Compound & Symmetry & Functional & Result & observed \\
\hline
NbMnP & P-62m & DFT (r2SCAN) & site magnetic moment (max.) 2.73 μ_B; J_s 0.23 T; absolute value of the spin polarization at E_F 18 %; min(E_non-FM) − E_FM -216.8 meV per magnetic atom & NbMnP (orthorhombic Pnma): ordered moment 1.2 μB (for Mn, earlier magnetic structure determination) \\
K5AgO2I2 & Pbam & DFT (r2SCAN) & magnetic moment per atom 0.00 μB per atom & - \\
La2TeBr2 & P-3m1 & r²SCAN+rVV10 & magnetic moment per atom 0.00 μB per atom & - \\
Tl2Cd2Te3 & P63/mmc & DFT (r2SCAN) & cell volume per atom 37.1 Å³ per atom & - \\